DFT results

* SnPtS4 [Imma, No. 74]: PET-MAD-S 1.6 (machine-learned potential) formation energy per atom -0.51 eV/atom
* HfCu [P4/nmm, No. 129]: SOGGA calculated Eg 0.00 eV
* KN3 [P4/mmm, No. 123]: PET-OMat-S (machine-learned potential) C44 2.36 GPa, isotropic Poisson ratio (VRH) 0.335
* TiAs2S6 [R3, No. 146]: DFT (LDA) lowest zone-center optical phonon frequency (negative if imaginary) 86.40 1/cm
* SbAsTeSe2 [Cm]: rVV10 cell volume per atom 29.0 Å3/atom
* Mg2Sc2Ni [I4/mmm, No. 139], biaxially strained by -2% in the (001) plane: hybrid DFT (HSE06) lowest zone-center optical phonon frequency (negative if imaginary) 116.2 1/cm
* K2SnH6 [P-3m1, No. 164]: DFT (LDA) formation energy per atom -0.13 eV/atom
* LiMgSeCl [R3m, No. 160]: hybrid DFT (HSE06) calculated minimum direct energy gap 4.136 eV
* Cd3Zn2SeTe4 [R3m, No. 160]: Stillinger-Weber (force field) lowest zone-center optical phonon frequency (negative if imaginary) 29.64 1/cm
* Cd3STe2 [Imm2], -1% biaxial strain in the (001) plane: PET-OMAD-S+D3(BJ) (machine-learned potential) (remark: without LO-TO splitting) highest optical phonon frequency at Γ 281 1/cm
* MgAgSn [F-43m]: DFT-PBEsol formation energy per atom -0.20 eV/atom
* Ti3TaNb2W3Al3 [Imm2, No. 44]: mBEEF formation energy per atom -0.20 eV/atom
* Ta2Si [I4/mcm, No. 140]: OFR2 cell volume per atom 15.9 Å3/atom
* MnFeAl2 [P4/mmm, No. 123], biaxially strained by +2% in the (100) plane: LDA (VWN) magnetic moment 0.58 μB per atom [expt.: unstrained MnFeAl2 (alloy, Pm-3m): saturation moment per atom = 0.4725 μB (5 K, vibrating sample magnetometry)]
* RbSnScF6 [P1, No. 1]: DFT-PBEsol speed of sound (shear waves, polycrystal) 1.445 km/s, elastic Debye temperature θD 184.1 K
* Ba3CaO4 [Cmmm, No. 65]: hybrid DFT (HSE06) calculated minimum direct energy gap 3.191 eV